Calculated properties

Ge2SiN4 (Cc, monoclinic), +3% biaxial strain in the (100) plane | GLLB-SC | effective mass of electrons: 0.27 m0
KTlCl2 (P-3m1, trigonal) | PET-MAD-S 1.6 (machine-learned potential) | incompressibility: 19 GPa
Ti2N2O (Cmc21, orthorhombic), +3.6% shear strain between [100] and [001] | GW (G₀W₀@PBE) | theoretical band gap: 3.4 eV
InGa2AlP4 (Pm), +2% uniaxial strain along [001] | MACE-MPA-0 (machine-learned potential) | volume: 23 Å³/atom
K3LaCl6 (Fm-3m, cubic) | r2SCAN | effective mass of electrons: 0.52 m0
cubic antiperovskite Ca3GeO | MACE-MPA-0 (machine-learned potential) | volume: 22 Å³/atom; vs experimental value: volume = 21.14 Å³/atom (diffraction)
Zr3AlN (Cmcm, orthorhombic), -1% biaxial strain in the (001) plane | PBE | DOS within ~0.2 eV of E_F: 0.603 states/eV per atom | strain energy per atom: 3.199 meV/atom | mean in-plane stress (negative in compression): -2.812 GPa
TlBi (P4/mmm, tetragonal) | SevenNet-l3i5 (machine-learned potential) (remark: doubtful: it relaxed to a cell whose proportions differ from the given one's by over 8%) | E_form: 0.0 eV atom⁻¹
shandite (Ni3Pb2S2), -1% biaxial strain in the (0001) plane | PBEsol | strain energy per atom: 1.448 meV/atom | mean in-plane stress (negative in compression): -1.170 GPa
Zr2InC MAX phase, -3% uniaxial strain along [0001], other dimensions held | PBEsol | DOS within ~0.2 eV of E_F: 0.300 states/eV per atom | strain energy per atom: 12.81 meV/atom | uniaxial stress (+ tensile, − compressive): -7.684 GPa
Sr3Sn2Te7 (I4/mmm, tetragonal), at 2 GPa | r2SCAN (remark: doubtful) | DOS within ~0.4 eV of E_F: 0.292 states/eV per atom
2H-BaMnO3 (P63/mmc, hexagonal), +1.5% biaxial strain in the (0001) plane | MACE-MPA-0 (machine-learned potential) | strain energy per atom: 4.053 meV/atom | mean in-plane stress (negative in compression): 2.908 GPa
HfS2 (Pca21, orthorhombic) | revPBE | theoretical E_g (direct): 1.453 eV
TeSeO6 (Pmma, orthorhombic) | PET-OMat-S (machine-learned potential) | lowest optical phonon frequency at Γ (imaginary shown as negative): -295.5 cm⁻¹
Hf2TaNb2C5 (C2/m) | r2SCAN | minimum distance from Ta to its nearest neighbors: 2.240 Å | distance from Ta to its farthest first-shell neighbor: 2.250 Å
TaWC2 (P4/mmm, tetragonal), -1.5% biaxial strain in the (001) plane | PBEsol | DOS within ~0.2 eV of E_F: 0.385 states/eV per atom | average Fermi velocity: 8.482 10⁵ m/s | mean in-plane stress (negative in compression): -15.66 GPa
YNi2Al3 (P6/mmm, hexagonal), -3% biaxial strain in the (11-20) plane | PBEsol | strain energy per atom: 23.25 meV/atom | mean in-plane stress (negative in compression): -8.184 GPa
Ti3Hf5C4 (P3m1) | PET-OMat-S (machine-learned potential) | elastic tensor component C44: 45.70 GPa | Poisson's ratio (Voigt–Reuss–Hill average): 0.278 | speed of sound (longitudinal, polycrystalline): 4.790 km s⁻¹ | speed of sound (shear waves, polycrystal): 2.658 km s⁻¹ | Debye temperature from elastic wave velocities: 357.9 K
ordered GeS0.5Se1.5 (C2, monoclinic) | HSE06@PBE | theoretical band gap: 2.6 eV
ordered AlSe0.5S0.5 (P-6m2, hexagonal), on the lattice of Ga2SeS | HSE06 | theoretical E_g (direct): 2.902 eV
ordered CrI0.5Br2.5, sheet | PBE (remark: doubtful) | ionization energy: 6.1 eV
rock-salt PbS | r2SCAN | Poisson's ratio (Voigt–Reuss–Hill average): 0.266 | speed of sound (longitudinal, polycrystalline): 3.686 km s⁻¹ | speed of sound (shear waves, polycrystal): 2.082 km s⁻¹ | Debye temperature from elastic wave velocities: 230.8 K; vs experimental value: Poisson's ratio = 0.28 (300 K, ultrasonic pulse-echo), longitudinal speed of sound = 3450 m/s (300 K, ultrasonic pulse-echo), transverse speed of sound = 2.049 km/s (295 K, Voigt-Reuss-Hill average of measured elastic constants), Debye temperature = 227 K (200 K, calorimetric)
Ge2SSe (Pmn21), at 1.5 GPa | optB88-vdW | volume: 23 Å³/atom
InAs (Pa-3, cubic) | PET-OMat-S (machine-learned potential) | Hill-averaged shear modulus G_H: 24.32 GPa | Young's modulus (Voigt–Reuss–Hill average): 62.06 GPa | elastic tensor component C11: 79.41 GPa | elastic tensor component C12: 29.43 GPa | elastic tensor component C44: 23.89 GPa | Poisson's ratio (Voigt–Reuss–Hill average): 0.276; vs experimental value: InAs (F-43m): shear modulus = 28 GPa, Young's modulus = 74 GPa, Poisson's ratio = 0.28 (polycrystal)